Calculated properties

La2GaN3(0 0 1) surface in C2/c, slab thickness = 17.8 Å; HISS; computed min. direct gap: 2.946 eV
OsTlO3(10-11) surface in R-3, slab thickness = 9.0 Å; HSE12s+SOC; computed min. direct gap: 0.887 eV
SrInAlTe4, slab model of the (100) surface, ≈12-Å-thick layer with the outermost Te substituted by S, indices in the ordered crystal's lattice basis; HISS; computed min. direct gap: 2.449 eV
Fr2NiCl6(1 1 0) surface in Fm-3m, slab thickness = 3.6 Å; DFT-PBEsol; computed min. direct gap: 1.036 eV
LiBiF4 in I41/a, (001) surface, 8.4 Å film; DFT-HSE06; computed min. direct gap: 5.975 eV
BeZn4S5(11-20) surface in R3m, slab thickness = 7.4 Å; r2SCAN+D3(BJ)-ATM; computed min. direct gap: 3.226 eV
BaIn2Te4(1 0 1) surface in P4/nbm, slab thickness = 13.6 Å; MS-PBEl; computed min. direct gap: 1.320 eV
Rb2KAt3(11-20) surface in P-3m1, slab thickness = 10.4 Å; HISS; computed min. direct gap: 3.971 eV
Cd3S2Te in P63mc; HISS; computed min. direct gap: 1.157 eV
InGa2P2Sb(0 1 0) surface in Cm, slab thickness = 6.2 Å; PBEsol+D3; computed min. direct gap: 0.694 eV
α-sodium vanadium trioxide in C2/c; DFT-HSE06; computed min. direct gap: 5.059 eV; vs measured: band gap = 3.1 eV (powder, 295 K, diffuse reflectance)
SrSnS2 in Cm; TASK; computed min. direct gap: 1.230 eV
SrTeO4 in Pbcn, (100) surface, 8.4 Å film; DFT-HSE06; computed min. direct gap: 3.233 eV
Ga3AlP3As(0 1 0) surface in Pmm2, slab thickness = 9.7 Å; DFT-HSE06; computed min. direct gap: 2.089 eV
CsPbAs(0 1 0) surface in R3m, slab thickness = 10.9 Å; r2SCAN+rVV10; computed min. direct gap: 0.808 eV
ScMoO4F(0 0 1) surface in C2/m, slab thickness = 14.8 Å; MS0; computed min. direct gap: 4.282 eV
HfPt2S3Se3 in Cm; rVV10; computed min. direct gap: 0.850 eV
ordered GeSe0.5Te0.5(11-20) surface in R3m, slab thickness = 8.2 Å; DFT-HSE06; computed min. direct gap: 1.391 eV
antifluorite magnesium methanide; evGW0@r2SCAN; computed min. direct gap: 2.525 eV
MgCd3SSe3 in Cm, (010) surface, 10.6 Å film; HSEsol; computed min. direct gap: 2.560 eV
Pb2SnSTe2 in P-3m1, (11-20) surface, 4.4 Å film; HSEsol; computed min. direct gap: 1.714 eV
GeBiTe3 in P-31m, free-standing 2D crystal, layer count 3; rVV10; computed min. direct gap: 0.436 eV
CuC2NH2Br in P-1, free-standing 2D crystal, layer count 2; HISS; computed min. direct gap: 2.783 eV
MgPb2S2Se in P3m1, (11-20) surface, 6.1 Å film; DFT-HSE06; computed min. direct gap: 1.486 eV